[rev-vdW-DF2] BiMnSe3 (C2/m): energy of formation = -0.30 eV/atom
[PBE0@PBE] ordered W0.5Mo0.5S2 (P-6m2), +3% biaxial strain in the (0001) plane: calculated band gap = 1.52 eV; vs experiment: unstrained W0.5Mo0.5S2 (alloy, P63/mmc): band gap 1.4 eV (photoluminescence at ambient conditions)
[LDA] ZrNiSi2 (Pmn2_1), -1.6% biaxial strain in the (001) plane: volume = 13.5 Å³/atom
[PBEsol] Al2BN3 (P3m1), at 4 GPa: hole mass (harmonic mean over directions) = 0.851 m_e
[PBE] TiCoNiSi3 (R3m), +1% biaxial strain in the (0001) plane: volume = 14.0 Å³/atom
[PBE+D4] BiIn2SbTe6 (R3m) (remark: doubtful: it includes the strain energy of another functional's geometry): energy of formation = -0.21 eV/atom
[AM05] SrHfH6 (R-3m): density of states within about 0.2 eV of the Fermi level = 0.058 states/eV per atom
[PET-MAD-S 1.6+D3(BJ) (machine-learned potential)] Y5AlAs6 (P-6m2): elastic constant C44 = 22.15 GPa, Poisson's ratio (Hill average) = 0.381
[PBE] Mn3PtNi2Sb3 (P3m1): density of states within about 0.2 eV of the Fermi level = 0.246 states/eV per atom, spin polarisation near the Fermi level = 92.10 %, largest spin moment on one atom = 3.619 μB
[MACE-MPA-0+D3(BJ) (machine-learned potential)] LiScTe4 (P21/c): volume = 27.5 Å³/atom
[PET-MAD-S 1.6 (machine-learned potential)] Al5C3N (P6_3/mmc): volume = 11.2 Å³/atom; vs experiment: Al5C3N (P63mc): volume 11.22 Å³/atom (diffraction)
[PET-OMat-S (machine-learned potential)] ordered Ta0.25Nb0.75N (C2/m) (remark: without LO-TO splitting): top optical phonon = 600 cm-1
[PBE] Ru2SnSeS2 (Pc), +1% biaxial strain in the (010) plane: longest distance from Ru to its first shell of neighbours = 2.815 Å, strain normal to the (010) plane = -0.516 %
[PBE+U] NaFe3F10 (I-42m): largest spin moment on one atom = 4.430 μB
[WC] Ge3NbO8 (P-4m2), on the lattice of Hf3NbO8: density of states within about 0.4 eV of the Fermi level = 0.147 states/eV per atom
[r²SCAN] TaW2CN2 (P3m1), at 2 GPa: volume = 12.4 Å³/atom
[r²SCAN] AlHf2VO8 (I-4), +3.6% biaxial strain in the (001) plane: calculated band gap = 1.85 eV
[revPBE] Ir2RuPtSi8 (Pmm2): density of states within about 0.4 eV of the Fermi level = 0.378 states/eV per atom
[PBEsol] Pb2HfSnO6 (P4mm), P4mm order with 33% unlike pairs: energy relative to the I4mm order = 8.732 meV/atom
[MACE-MPA-0 (machine-learned potential)] Sr2Ge2As3Cl3 (Cm) (remark: doubtful: it relaxed to a cell whose proportions differ from the given one's by over 8%): volume = 29.8 Å³/atom
[PBE+rVV10L] ordered MoS0.5Se1.5, freestanding sheet, +2% uniaxial strain in its plane, at right angles to a shortest lattice vector, other dimensions held: energy relative to the unstrained cell = 4.243 meV/atom, uniaxial stress, positive in tension = 2.212 N/m
[PBE] ordered WS1.5Se0.5, freestanding sheet: calculated smallest direct gap = 1.774 eV
[PBEsol] GeSiCSn (P3m1): density of states within about 0.4 eV of the Fermi level = 0.336 states/eV per atom
[PBE] Ni2In-type Mn2Sn (P6_3/mmc), +0.5% uniaxial strain along [1-100]: net moment = 2.00 μB/atom; vs experiment: unstrained Mn2Sn (P63/mmc): saturation moment per atom 0.9 μB
[PBE] La3YO6 (P3m1), -3% uniaxial strain along [1-100]: mean transverse strain = 1.567 %
[PBEsol] ordered Sn0.5GeSi1.5N4 (Pm), +3.6% biaxial strain in the (001) plane: lattice constant a = 8.176 Å, lattice constant b = 3.158 Å, lattice constant c = 7.880 Å, density = 4.403 g/cm³, mean distance to the nearest neighbour = 1.795 Å, shortest distance from Si to its first shell of neighbours = 1.746 Å
[rSCAN] ScAlN2 (P3m1), at 12 GPa: calculated smallest direct gap = 3.829 eV
[PBE+D3(BJ)] Nb2Mo2O11 (R-3m): volume = 15.7 Å³/atom
[PBE] NiFe (P4/nmm), +2% biaxial strain in the (110) plane, other dimensions held: density of states within about 0.2 eV of the Fermi level = 0.947 states/eV per atom, mean Fermi velocity = 2.968 10⁵ m/s, spin polarisation near the Fermi level = -62.18 %, largest spin moment on one atom = 2.701 μB, energy relative to the unstrained cell = 8.982 meV/atom, mean in-plane stress, positive in tension = 6.799 GPa; vs experiment: unstrained Fe0.5Ni0.5 (alloy, Fm-3m): ordered moment 2.54 μB (single crystal, for Fe, 300 K, disordered, neutron scattering)
[r²SCAN] indium (I4/mmm), at 3 GPa (remark: doubtful): calculated band gap = 0.00 eV; vs experiment: In (I4/mmm) at ambient pressure: band gap 0 eV (a metal, no gap)
[WC] manganese chromite (I4_1md) (remark: doubtful): hole mass (harmonic mean over directions) = 3.602 m_e
[PBEsol] Ca6N2PSb (P4/mmm): calculated smallest direct gap = 0.472 eV